According to PBE0, LiBeVO4 [I-4, #82] has a calculated band gap of 6.20 eV.
According to HSE06, CeHf7O16 [P1, #1] has a calculated band gap of 3.68 eV.
According to r²SCAN+U+rVV10, Ca7CuW8O32 [P-4, #81] has a calculated band gap of 0.61 eV.
According to r2SCAN, Ba32Y15IrO48F16 [Cm, #8] has a calculated band gap of 2.31 eV.
At the r2SCAN level, Y2PtGe6 [Cmce, #64] shows a calculated band gap of 0.00 eV.
At the r2SCAN level, LiMgTiSbO6 [R3, #146] shows a calculated band gap of 3.75 eV.
According to r2SCAN, PbMg2O4 [Fd-3m, #227] has a calculated band gap of 1.12 eV.
According to HSE06, Mg23RuMo8O48 [R3] has a calculated band gap of 2.52 eV.
At the HSE06 level, SrAg2GeS4 [I222, #23] shows a calculated band gap of 1.42 eV. Experiment gives SrAg2GeS4 (tetragonal) a band gap of 1.73 eV.
At the HSE06 level, Cr11V4O24 [R3] shows a calculated band gap of 2.23 eV.
According to evGW0, Mg9Sb2AsN3 [Cmmm, #65] has a calculated band gap of 2.01 eV.
At the r²SCAN+rVV10 level, Sc5Tl2B8 [R-3m, #166] shows a calculated band gap of 0.00 eV.
According to HSE06, Zn4Ga3Al5O16 [P2, #3] has a calculated band gap of 5.31 eV.
At the HSE06 level, Ba5Ta4O15 [P-3m1] shows a calculated band gap of 4.55 eV. As measured, Ba5Ta4O15 (P-3m1) has a band gap of 3.98 eV (powder, UV-vis diffuse reflectance).
At the r2SCAN level, Ru4SeS7 [R-3, #148] shows a calculated band gap of 0.79 eV.
At the HSE06 level, SnMoO4F2 [P-1, #2] shows a calculated band gap of 4.69 eV.
At the HSE06 level, Ca3Al2Ge3O12 [Ia-3d, #230] shows a calculated band gap of 5.63 eV. In experiments on it, the optical gap is 6.0 eV (garnet, approximate, absorption edge near 210 nm, diffuse reflectance).
At the HSE06 level, Ba6Ga10Al2O23(O2) [C2, #5] shows a calculated band gap of 5.04 eV.
At the HSE06 level, LiAl3SiB2O10 [P2_1, #4] shows a calculated band gap of 8.59 eV.
According to GW (G₀W₀@r²SCAN), BaSrGeSi3 [Pnma, #62] (start: r²SCAN) has a calculated band gap of 1.31 eV.
According to DD-r²SCANH with spin-orbit coupling, PbSc2O4 [Pnma, #62] has a calculated band gap of 3.76 eV.
According to HSE06, TlGeVO5 [P31] has a calculated band gap of 3.76 eV.
According to HSE06, Na2CuSb [Cmcm, #63] has a calculated band gap of 0.98 eV.
At the HSE06 level, Sr6CuNi4O15 [C2] shows a calculated band gap of 2.19 eV.